First-principles data

## YAB (YAl3(BO3)4)
r2SCAN+D4 results
lattice constant a: 9.272 Å
lattice constant c: 7.200 Å
experimental value: a = 9.295 Å

## NbCo3 in P63mc
rVV10 results
lattice constant a: 4.733 Å
lattice constant c: 15.524 Å

## AgSbO3 in Fd-3m
PBE+D3 results
lattice constant a: 10.353 Å
experimental value: a = 10.27 Å (powder X-ray diffraction)

## inverse spinel Fe2TiO4 in Imma
AM05 results
lattice constant a: 5.771 Å
lattice constant b: 5.968 Å
lattice constant c: 8.422 Å

## CdSb in Pbca
revPBE+D3 results
lattice constant a: 6.423 Å
lattice constant b: 8.272 Å
lattice constant c: 8.457 Å
experimental value: a = 6.47 Å (300 K, on the paper's own axes)

## orthorhombic BaBr2 in Pnma
r²SCAN results
lattice constant a: 8.319 Å
lattice constant b: 4.991 Å
lattice constant c: 9.986 Å
experimental value: a = 8.276, b = 4.956, c = 9.919 Å (diffraction, on the paper's own axes)

## Ga4SnS7 in Pc
r2SCAN+rVV10 results
lattice constant a: 7.262 Å
lattice constant b: 6.357 Å
lattice constant c: 12.417 Å
cell angle β: 106.63 degrees
experimental value: a = 7.269, b = 6.361, c = 12.408 Å (293 K, X-ray diffraction, on the paper's own axes)

## Nb4AlC3 in P63/mmc
BLYP results
lattice constant a: 3.192 Å
lattice constant c: 24.470 Å
experimental value: a = 3.13, c = 24.121 Å (powder, X-ray diffraction)

## YAu2 in I4/mmm
LDA results
lattice constant a: 3.647 Å
lattice constant c: 8.854 Å
experimental value: a = 3.691, c = 8.959 Å (MoSi2 type)

## Ni2Mo3O8 in P63mc
BLYP results
lattice constant a: 5.848 Å
lattice constant c: 10.060 Å
experimental value: a = 5.757, c = 9.88 Å (300 K, powder diffraction)

## spinel HgCr2S4
LAK results
lattice constant a: 10.447 Å
experimental value: a = 10.237 Å (spinel)

## RbAuCl4 in C2/c
revPBE+D3 results
lattice constant a: 12.394 Å
lattice constant b: 5.792 Å
lattice constant c: 10.051 Å
cell angle β: 101.45 degrees
experimental value: b = 5.902 Å (crystal structure determination, on the paper's own axes)